Calculated properties

PBE predicts that L12 MnZn3 (space group Pm-3m) (spins ferromagnetic) has a mean atomic volume of 13.8 A^3/atom. Experiment gives MnZn3 (Pm-3m) a volume of 14.38 Å³/atom (diffraction). optB88-vdW predicts that PtMg2 (space group Fm-3m) has a mean atomic volume of 20.3 A^3/atom. LDA gives TiMoN$_2$ (space group No. 187) an enthalpy of formation of -1.36 eV atom⁻¹. GW (G0W0 from PBE) gives MoSSe (space group No. 187) (pressurized to 3 GPa) a theoretical band gap of 0.87 eV. When MoSSe (P3m1) is measured, the band gap is 1.96 eV (film, 1 layer, 13 K, scanning tunnelling spectroscopy). PBEsol predicts that CrZr$_3$N$_4$ (space group No. 221) has a density of 7.030 g/cc, a ⟨d$_{NN}$⟩ of 2.242 Å, a lattice parameter a of 4.484 Å and a mean Cr-site bond distance (CN = 6) of 2.242 Å. r2SCAN0 gives In2SbAs (space group P-4m2) (remark: doubtful: the run may have ended in a false, metastable or unconverged electronic or spin state) a theoretical band gap of 0.35 eV. When InAs0.50Sb0.50 (alloy, zinc blende, F-43m) is measured, the band gap is 0.11 eV (film, 5 K, magneto-infrared transmission). PET-MAD-S 1.6+D3(BJ) (machine-learned potential) gives marcasite-type RuSb2 (space group Pnnm) a mean atomic volume of 21.2 A^3/atom. In experiments on RuSb2 (Pnnm), the volume is 21.05 Å³/atom (diffraction). PBEsol predicts that Ga$_7$P$_4$As$_3$ (space group No. 146) (-0.5% biaxial strain parallel to (0001)) has a frequency of the lowest Γ-point optical mode (negative values denote imaginary frequencies) of 85.05 cm-1. PBE+U gives NiCd$_7$O$_8$ (space group No. 8) a mean atomic volume of 16.4 A^3/atom. r²SCAN predicts that a freestanding sheet of V$_2$SnS$_6$ (constrained to the SnPt$_2$S$_6$ lattice) has a vacuum work function of 6.36 eV. PBE predicts that Ti$_4$TaZr$_3$Si$_8$ (space group No. 25) has a density of 5.619 g/cc, a ⟨d$_{NN}$⟩ of 2.644 Å, a lattice parameter a of 3.739 Å, a lattice parameter b of 7.642 Å, a unit cell dimension c of 9.007 Å and a mean Ta-site bond distance (CN = 12) of 2.827 Å. r²SCAN predicts that MnS (space group P63/mmc) (+3.38% shear strain between [1-100] and [0001]) has a maximum atom-resolved spin moment of 4.228 μ_B. Experimentally, unstrained MnS (α, Fm-3m) has an ordered moment of 5 μB (for Mn, 4.2 K).